{"compound": "cubic ordered In0.75Ga0.25As", "space_group": "No. 215", "system": "uniaxial strain ∥ [111]: +1.6%, transverse dimensions constant", "method": "PBE+D3", "calculated band gap Eg [eV]": 0.0, "measured": "unstrained In0.75Ga0.25As (alloy, F-43m): band gap = 0.57 eV (13 K, photoluminescence)"}
{"compound": "monoclinic Ge2SiN4", "space_group": "No. 11", "system": "(001) biaxial strain, ε = +1.5%", "method": "r2SCAN+D3(BJ)", "calculated band gap Eg [eV]": 3.2}